DFT results

C (space group Fd-3m), +2.4% uniaxial strain along [111] by DD-r2SCANH → computed E_g (direct) 6.584 eV; vs lab value: unstrained C (Fd-3m): smallest direct gap 7.3 eV (ultraviolet reflectance with Kramers-Kronig analysis)
HfMo2CN2 (space group I4mm), on the lattice of HfNb2CN2 by r²SCAN → density of states within about 0.2 eV of the Fermi energy 0.446 states/eV per atom, directionally averaged bare plasma frequency 5.328 eV, intraband plasma frequency ω_p (E ∥ ab) 6.490 eV, free-carrier plasma energy in the c direction 0.964 eV, ρ_0λ averaged over transport directions 10.17 10⁻¹⁶ Ω m², (ρλ)_ab 6.885 10⁻¹⁶ Ω m²
orthorhombic LuSeF (space group Cmcm) by DD-PBE0 → computed band-gap energy 3.9 eV
monoclinic Au₃PSSe₃ (space group Cm) by PET-OMat-S (machine-learned potential) → mean atomic volume 25 A^3/atom
α-KHF₂ by r²SCAN → density 2.446 g cm⁻³, average nearest-neighbor distance ⟨d_NN⟩ 1.538 Å, lattice constant a 5.615 Å, lattice parameter c 6.727 Å, average F-site bond length (first coordination sphere) 1.138 Å; vs lab value: density 2.37 g/cm³ (tetragonal, 298 K), a = 5.668, c = 6.801 Å (X-ray diffraction)
Ga4PSb3 (space group Cm), -1.6% biaxial strain in the (001) plane by r²SCAN → computed band-gap energy 0.0 eV
orthorhombic Sn₃PbSe₂Te₂ (space group Fmm2) by rMS-RPBEl → formation enthalpy -0.3 eV per atom
hexagonal VCrIr₃Mn₃ (space group P-6m2), +2% uniaxial strain along [11-20] by LDA → mean atomic volume 12 A^3/atom
L12 NbRu₃, -0.8% biaxial strain in the (111) plane by PBEsol → lowest zone-centre optic mode frequency (negative when imaginary) 145.1 cm-1
CrB-type YCo by PBEsol → mean atomic volume 19 A^3/atom
CsLi2F3 (space group I4/mmm) by PET-MAD-S 1.6+D3(BJ) (machine-learned potential) → formation enthalpy -3.1 eV per atom
trigonal Ni₂In₃ (space group P-3m1) by LDA → mean atomic volume 17 A^3/atom; vs lab value: volume 17.65 Å³/atom (diffraction)
2H-WSe2 (space group P63/mmc), +2.25% biaxial strain in the (0001) plane by rev-vdW-DF2 → mean atomic volume 21 A^3/atom; vs lab value: unstrained WSe2 (P63/mmc): volume 20.15 Å³/atom (diffraction)
Ag2Al (space group I4/mmm) by vdW-DF3-opt2 → density of states within about 0.2 eV of the Fermi energy 0.239 states/eV per atom, average electron speed at the Fermi level 11.40 10⁵ m/s
tetragonal K₂TeO₄ (space group I-42m) by SevenNet-0+D3(BJ) (machine-learned potential) → bulk elastic modulus 19 GPa
trigonal Bi₄P₂S₃ (space group P-3m1) by r2SCAN+D3(BJ) → formation enthalpy -0.2 eV per atom